Calculations on Lu4Si3GeO14 [R-3m] with HSE06 yield a theoretical smallest valence-to-conduction band gap at the same k-point of 6.885 eV.
With PBEsol, we obtain for Ni2Cu3 [Immm] a B_0 of 193 GPa.
Calculations on PtS₈Sn₂V [P2/m] with rev-vdW-DF2 yield an E_f of -0.6 eV/atom.
With r2SCAN, we obtain for cotunnite-type CaH₂ [Pnma] an atomic volume of 12 A^3/atom. Experiment gives it a volume of 12.23 Å³/atom (293 K, diffraction).
With PBEsol, we obtain for Ta3Ru4Cu [Pmmm] an average DOS within approximately ±0.2 eV of the Fermi level of 0.360 states/eV per atom.
Calculations on P₄Pb₃ [P4̄3m] with PET-OMat-S (machine-learned potential) yield a lowest zone-center optical phonon frequency (negative if imaginary) of 71.70 cm⁻¹.
With HISS, we obtain for Ga₂PdPt₃Y₂ [P3m1] a theoretical electronic band gap of 0.0 eV.
With DD-PBE0, we obtain for Bi₂OSr₅Te [P4/mmm] a theoretical electronic band gap of 1.2 eV.
With LDA, we obtain for PbO [Cmce] (on the lattice of SnO) a directionally averaged hole effective mass (harmonic mean) of 1.033 mₑ.
Calculations on F₆FeRb [R3̄] with HSE06 yield an electron effective mass of 3.00 mₑ.
Calculations on Co2IrNi [P4/mmm] with PBEsol+SOC yield an average DOS within approximately ±0.2 eV of the Fermi level of 1.280 states/eV per atom, a maximum site-projected spin moment of 1.493 Bohr magnetons and a maximum magnitude of the site-projected orbital moment of 0.091 Bohr magnetons.
With r2SCAN+D3(BJ), we obtain for Br₂La₂Sn [R3̄m] a directionally averaged hole effective mass (harmonic mean) of 0.675 mₑ.
With rVV10, we obtain for C₁₀H₁₄O₄Pd [P1̄] a directionally averaged hole effective mass (harmonic mean) of 2.046 mₑ.
Calculations on PoTeZr [P6₃mc] with TM yield an average DOS within approximately ±0.2 eV of the Fermi level of 0.354 states/eV per atom.
Calculations on Cd₃Se₃Te₂Zn₂ [Cm] (-1.5% uniaxial strain along [100]) with HSE06 yield a theoretical electronic band gap of 1.4 eV.
With r2SCAN+SOC, we obtain for CaSr₄Zn [P4/mmm] (-2.4% biaxial strain in the (001) plane) an average DOS within approximately ±0.2 eV of the Fermi level of 1.145 states/eV per atom, an E(ε) − E(0) of 4.715 meV/atom and an average in-plane stress (σ_xx + σ_yy)/2 (tensile > 0) of -0.753 GPa.
Calculations on BaPbSr [P4/nmm] with HSE06 yield an electron effective mass of 0.11 mₑ.
Calculations on C10H10FeN4O10 [P-1] (at 3 GPa) with r2SCAN+rVV10 yield a cell length a of 4.558 Å, a lattice parameter b of 6.121 Å, a cell parameter along the c axis of 11.90 Å, a theoretical density of 2.253 g/cm³, a ⟨d_NN⟩ of 1.173 Å and a shortest N nearest-neighbour distance of 1.031 Å. In the lab, C10H10FeN4O10 (P-1) shows a = 4.929, b = 6.426, c = 12.281 Å (single crystal, 298 K, single-crystal X-ray diffraction, on the paper's own axes).
Calculations on IrPt₅ [C2/m] with PBEsol yield an atomic volume of 15 A^3/atom.
With PBEsol, we obtain for La₂O₅Se [Aem2] a theoretical electronic band gap of 3.5 eV.
Calculations on Ni3Fe [P63/mmc] with EAM (force field) yield an isotropic shear modulus μ (Hill approximation) of 123.6 GPa, a VRH Young's modulus of 316.6 GPa, an energy per atom referenced to the Pm3̄m structure of 36.54 meV/atom, a Poisson's ratio (Hill) of 0.281, a polycrystalline longitudinal sound velocity of 6.626 km s⁻¹ and a speed of sound (shear waves, polycrystal) of 3.658 km s⁻¹.
Calculations on BaTa2Se2S4 [Cm] with PBEsol yield an atomic volume of 27 A^3/atom.
With r2SCAN, we obtain for Ti2TaV3C4 [P-3m1] (at 16 GPa) a cell length a of 2.973 Å, a cell parameter along the c axis of 14.15 Å, a theoretical density of 7.322 g/cm³, a ⟨d_NN⟩ of 2.029 Å, a shortest Ta nearest-neighbour distance of 2.192 Å and a first-shell Ta bond distance (max.) of 2.192 Å.
Calculations on Al₂As₃Ga₂Sb [R3m] with PET-MAD-S 1.6 (machine-learned potential) yield a lowest zone-center optical phonon frequency (negative if imaginary) of 47.06 cm⁻¹.